tetragonal CdGeRb2Te4 (I-42m, no. 121)
functional: r2SCAN
G: 10 GPa
elastic modulus: 24 GPa

trigonal GaO6TeY (P-31c, no. 163), temperature: 300, mass of: Y, mass: 23.0
functional: Boltzmann equation in r2SCAN, with Y's mass set to 23
wave-like tunneling fraction of the lattice thermal conductivity at 300 K from the Boltzmann transport equation in r2SCAN with the mass of one element altered: 4.39 %
four-phonon scattering fraction for heat-carrying modes at 300 K from the Boltzmann transport equation with r2SCAN and an altered atomic mass for one element: 2.1 %
phonon MFP at 50% κ_L accumulation at 300 K from the r2SCAN BTE with the atomic mass of one element modified: 59.6 nm
lattice thermal conductivity along the a axis at 300 K from the Boltzmann transport equation in r2SCAN with the atomic mass of one element changed: 13.78 W/m·K
b-direction κ_ph at 300 K from the Peierls–Boltzmann equation at the r²SCAN level, with one element assigned a different atomic mass: 13.78 W/m·K
phonon thermal conductivity in the c direction at 300 K from the BTE with r2SCAN force constants and one element assigned a different mass: 9.69 W/m·K

GaS (R3m)
functional: Boltzmann equation in r2SCAN+D4
ratio of coherence conductivity κ_c to total lattice thermal conductivity κ_L at 300 K (BTE with the r2SCAN functional): 0.12 %
isotropically averaged lattice contribution to the thermal conductivity at 300 K (vdW-corrected r2SCAN): 27.9 W/m·K
average frequency-normalised phonon linewidth at 300 K (Boltzmann transport, r2SCAN): 0.47 %
κ_lat along the lowest-conductivity axis (T = 300 K, BTE, r²SCAN): 2.43 W/m·K
ratio of maximum to minimum directional lattice thermal conductivity at 300 K from the Boltzmann transport equation with the r2SCAN functional: 16.71
experiment: GaS (P63/mmc): thermal conductivity = 10 W/(m K) (single crystal, in the basal plane, 295 K, steady-state heat flow)

orthorhombic SiTa (Pnma, no. 62)
functional: G₀W₀@r2SCAN
hot-electron lifetime at 2 eV (G0W0): 6.8 fs
electron λ_inel (2 eV, G₀W₀): 2.8 nm
electron λ_inel (5 eV, G₀W₀): 0.9 nm
quasihole lifetime at 2 eV from one-shot GW: 9.0 fs
inelastic mean free path (IMFP) of 2 eV holes from G₀W₀: 4.0 nm

In2Ga (I4/mcm), (332) surface
functional: r2SCAN+rVV10
workfunction: 4.07 eV

orthorhombic FeNb8 (Fmmm, no. 69), (131)-oriented surface, ISPIN = 1
functional: r2SCAN
workfunction: 3.97 eV

monoclinic Cu2GeS2Se2Zn (C2, no. 5)
functional: r2SCAN
lattice thermal conductivity along the a axis at 300 K from the Boltzmann transport equation with r2SCAN: 6.47 W/m·K
b-axis lattice thermal conductivity at 300 K from the Boltzmann transport equation with r2SCAN: 6.40 W/m·K
κ_ph ∥ c (300 K, BTE, r2SCAN): 6.57 W/m·K
cutoff MFP giving half of the total lattice thermal conductivity at 300 K by the BTE with the r2SCAN meta-GGA: 199.4 nm
isotope-pure κ_ph at T = 300 K, averaged over directions (BTE, r2SCAN): 6.53 W/m·K
r2SCAN BTE 4ph share of heat-carrying phonon scattering at T = 300 K: 13.1 %

monoclinic Gd5Mo2O12 (C2/m, no. 12)
functional: r2SCAN
ρ_calc: 7.48 g/cm³
ΔE vs. competing phases: -35 meV per atom
cohesive energy per atom: 6.71 eV atom⁻¹

orthorhombic Ga5Ni2Y (Immm, no. 71), (103)-oriented surface, ISPIN = 1
functional: PBEsol
specific surface energy: 1.14 J m⁻²

orthorhombic OZnZr3 (Imma, no. 74)
functional: r2SCAN
atomic volume: 17.1 Å³ per atom

Ag4Au3 (Immm)
functional: the Boltzmann equation for a metal (on r2SCAN's electron-phonon coupling, with PBEsol's spin-orbit correction)
r2SCAN electron mean free path at 300 K, including any spin-orbit correction: 31.7 nm
resistivity due to phonon scattering at 300 K, calculated with the r2SCAN functional and any correction for spin-orbit interaction: 3.46 μΩ-cm
ρ(300 K) for 8 nm × 8 nm wire (r2SCAN, SOC-corrected where applicable): 12.6 μΩ-cm
electron Drude lifetime τ_D at T = 300 K from r2SCAN, with spin–orbit correction if any: 23.4 fs
ρ_max/ρ_min over crystal directions: 1.21
ρ_el-ph (T = 300 K, lowest-resistivity direction): 3.19 μΩ-cm

cubic O4SiV2 (Fd-3m, no. 227)
functional: r2SCAN+U
theoretical Kane energy at the minimum direct band gap: 0.39 eV
theoretical offset of the absorption edge above E_g: 0.05 eV
birefringence at 589 nm: 0.058
refractive index at 589 nm: 2.25

orthorhombic BaGePd2 (Pmmn, no. 59)
functional: r2SCAN+rVV10
magnetization M: 0.00 μ_B/atom

YRh3Si2 (Imma)
functional: isotropic Eliashberg theory in r2SCAN
superconducting critical temperature T_c from the isotropic Eliashberg equations: 0.0 K

Sc3VO6 (R-3)
functional: r2SCAN+U
atomic volume: 11.5 Å³ per atom

hexagonal InPt2Y (P63/mmc, no. 194), (10-16)-oriented surface
functional: r2SCAN
specific surface energy: 1.32 J m⁻²